Simulation summary

We ran r2SCAN meta-GGA on triclinic K2Ag2Cd2Se3S (P1) and found that its E_form is -0.80 eV per atom. When tetragonal Au4Zn (I4/mmm) is calculated with PET-OMat-S (machine-learned potential), the mean atomic volume is 17.2 Å^3/atom. Experiment gives Ba2ZnWO6 (Fm-3m) a volume of 13.37 Å³/atom (diffraction). When cubic double perovskite barium zinc tungstate is calculated with PET-OMAD-S+D3(BJ) (machine-learned potential), the mean atomic volume is 13.0 Å^3/atom. We ran r2SCAN meta-GGA on monoclinic CrMoAu10 (C2/m) and found that its mean atomic volume is 17.3 Å^3/atom. We ran RPA@r2SCAN on tetragonal Au2AgZn (P4/mmm) and found that its E_form is -0.16 eV per atom. We ran r2SCAN meta-GGA on orthorhombic Fr2AsP2 (Fmmm) and found that its mean atomic volume is 39.5 Å^3/atom. We ran r2SCAN+D3(BJ)-ATM on AlIn3N2PAs (P1) and found that its calculated E_g^dir is 0.609 eV. We ran GGA-PBEsol on AgCuS (P63/mmc) (on the lattice of NaCuS) and found that its lowest q = 0 optical phonon frequency ν_opt (minus sign if imaginary) is -49.29 1/cm. When cubic NiAlGe (F-43m) (at 8 gigapascals) is calculated with DFT-LDA, the density of states within about 0.2 eV of the Fermi energy is 0.316 states/eV per atom and the mean Fermi velocity ⟨v_F⟩ is 9.351 10⁵ m/s. We ran GGA-PBEsol on hexagonal Co6ZnGaSn4 (P6/mmm) and found that its aggregate shear-wave velocity V_S is 2.468 km/s and its θ_D^el is 329.2 K. When CsKNa2C4 (Pmm2) is calculated with HSE06+BSE, the binding energy E_b of the lowest-energy direct exciton is 1.514 eV, the first bright exciton energy E_X is 4.364 eV and the n(589 nm) with excitonic effects is 1.853. When trigonal LiHgBiF6 (P3) is calculated with SCAN+rVV10, the calculated bandgap energy is 3.49 eV. Experimentally, unstrained SnTe (rock salt, Fm-3m) has a zone-centre TO phonon of 3.2 meV (4 K). We ran PET-MAD-S 1.6 (machine-learned potential) on rock-salt stannous telluride (uniaxial [001] strain of -1.5%) (remark: without LO-TO splitting) and found that its highest optical phonon frequency at Γ is 36 1/cm. We ran r2SCAN meta-GGA on orthorhombic BaYPt2 (Amm2) and found that its E_form is -0.96 eV per atom. When Ga4N2AsSb (Pmm2) is calculated with SCAN (remark: doubtful: it includes the strain energy of another functional's geometry), the E_form is -0.02 eV per atom. When tetragonal AgAl (P4/mmm) is calculated with AM05, the basal-plane ρλ is 8.191 10⁻¹⁶ Ω m² and the c-axis resistivity–mean free path product is 8.353 10⁻¹⁶ Ω m². We ran HSEsol on ZrNbV2Ge2 (P4mm) and found that its mean atomic volume is 15.5 Å^3/atom. When hexagonal HfCuZn4 (P6/mmm) is calculated with MACE-MPA-0 (machine-learned potential), the E_form is -0.13 eV per atom. When rhombohedral Sb4Te3 (R-3m) (at 1.5 gigapascals) is calculated with rVV10, the mean atomic volume is 32.6 Å^3/atom. When rhombohedral Li2CaPbBr6 (R3) is calculated with r2SCAN meta-GGA, the harmonic mean of the directional hole effective masses is 1.764 m0. Experimentally, C (R-3m) has a volume of 8.74 Å³/atom (diffraction). We ran DFT-LDA on rhombohedral graphite (carbon) (R-3m) and found that its mean atomic volume is 8.6 Å^3/atom. We ran DFT-LDA on monoclinic Mg6SSe5 (C2/m) (remark: doubtful) and found that its effective mass of electrons is 0.28 m0. When tetragonal TaAg2Cu3 (P4mm) (at 4 gigapascals) is calculated with HSEsol+SOC, the mean atomic volume is 13.9 Å^3/atom. We ran PET-OMAD-S (machine-learned potential) on orthorhombic Mo2SiGe (Amm2) and found that its bulk modulus B_0 is 202 GPa. When orthorhombic BaSrAg4Ge2Si2 (Amm2) is calculated with GGA-PBEsol, the mean atomic volume is 20.8 Å^3/atom. When CdZn3Te4 (Pmm2) is calculated with DFT-LDA, the mean atomic volume is 28.8 Å^3/atom. We ran SevenNet-l3i5 (machine-learned potential) on rhombohedral Ca2PtB (R3m) and found that its bulk modulus B_0 is 41 GPa. We ran N12 on cubic IrIn2 (Fm-3m) and found that its elastic stiffness constant C44 is 39.29 GPa, its VRH Poisson's ratio is 0.354, its polycrystalline longitudinal elastic wave velocity v_l is 3.861 km/s, its aggregate shear-wave velocity V_S is 1.834 km/s and its θ_D^el is 222.2 K. When LuGeNO2 (Imma) is calculated with GGA-PBEsol, the mean atomic volume is 10.5 Å^3/atom. We ran HSE06 hybrid DFT on hexagonal KNbS2 (P-6m2) and found that its calculated bandgap energy is 1.31 eV. When Sr3Bi2S4Te2 (R-3m) is calculated with HSE06+D3(BJ), the E_form is -1.55 eV per atom. We ran r2SCAN meta-GGA on tetragonal MgCdSi2As4 (I-4) and found that its mass density is 4.324 g/cm3, its ⟨d_NN⟩ is 2.430 angstrom, its unit-cell parameter a is 5.912 angstrom, its lattice parameter c is 10.83 angstrom, its avg. distance from Mg to its 4 NNs is 2.606 angstrom and its avg. distance from Cd to its 4 NNs is 2.656 angstrom.